{"formula": "YPd2Al3", "sg": "P6/mmm", "xc": "PET-OMAD-S (machine-learned potential)", "wavenumber of the lowest-lying optical phonon at the Brillouin zone centre (negative if imaginary) [1/cm]": 104.0}
{"formula": "ordered InSe0.5S0.5", "sg": "#10", "xc": "DFT (LDA)", "remark": "doubtful: it relaxed to a cell whose proportions differ from the given one's by over 8%", "electron band mass [m_0]": 0.26}
{"formula": "Ta2BeCo3", "sg": "R-3m", "xc": "hybrid DFT (HSE06)", "bulk modulus K [GPa]": 247}
{"formula": "PdPt3Zn4", "sg": "P4/mmm", "xc": "DFT (PBEsol)", "remark": "without LO-TO splitting", "ω_max(Γ) [1/cm]": 221}
{"formula": "4H-zinc sulphide", "case": "uniaxially strained by -0.8% along [0001]", "experimental value": "unstrained ZnS (4H, P63mc): band gap 3.85 eV", "xc": "PBEsol+D3(BJ)", "calculated Eg [eV]": 2.07}
{"formula": "TiZrO4", "sg": "Pmc21", "experimental value": "TiZrO4 (alloy, Pbcn): band gap 3.65 eV (diffuse reflectance at room temperature)", "xc": "DFT (PBEsol)", "calculated smallest direct gap [eV]": 3.080}
{"formula": "CaCdSi", "sg": "#129", "xc": "DFT (LDA)", "remark": "without LO-TO splitting", "ω_max(Γ) [1/cm]": 278}
{"formula": "ordered GaSn0.75Ge0.25Se", "sg": "#8", "xc": "HSE06+D3(BJ)", "remark": "doubtful: it includes the strain energy of another functional's geometry", "heat of formation [eV/atom]": -0.26}
{"formula": "ordered Ga0.25Al0.75As0.5Sb0.5", "sg": "#8", "xc": "hybrid DFT (HSE06)", "calculated Eg [eV]": 1.11}
{"formula": "CdCsF6Sc", "sg": "#149", "xc": "GAM", "electron band mass [m_0]": 0.65}
{"formula": "Pt2Ge", "sg": "I4/mmm", "xc": "hybrid DFT (HSE06)", "average DOS within approximately ±0.2 eV of the Fermi level [states/eV per atom]": 0.217, "mean Fermi speed [10⁵ m/s]": 12.50}
{"formula": "Bi2GeTe4", "sg": "#166", "case": "uniaxially strained by -1% along [0001]", "xc": "rVV10", "strain energy [meV atom⁻¹]": 0.358, "uniaxial stress σ (positive in tension) [GPa]": -0.361}